DFT results

In experiments on Cu2HgGeS4 (Pmn21), a = 7.688, b = 6.556, c = 6.314 Å (X-ray powder diffraction, on the paper's own axes). In experiments on unstrained Cu2HgGeS4 (wurtz-stannite, Pmn21), the density is 5.526 g/cm³ (300 K, X-ray). When wurtzite-stannite Cu2HgGeS4 (Pmn21) (+2.25% biaxial strain in the (010) plane) is calculated with HSE06, the a-axis lattice constant is 7.906 Å, the b is 6.466 Å, the lattice constant c is 6.480 Å, the density ρ is 5.299 g/cm³, the mean nearest-neighbor separation is 2.311 Å and the smallest first-neighbour distance of germanium is 2.240 Å.